Simulation summary

r2SCAN+rVV10 predicts that Rb4(O2)3 (P1) has a volume of 18.9 Å³/atom. Measurements on Rb4(O2)3 (I-43d) find a volume of 20.03 Å³/atom (diffraction). r²SCAN predicts that InMgLa (P-62m) has a volume of 28.7 Å³/atom. HSE predicts that Ru2Se3S (P2_1) has a volume of 16.7 Å³/atom. HSE gives TaIn3S4 (I-43m) a volume of 28.4 Å³/atom.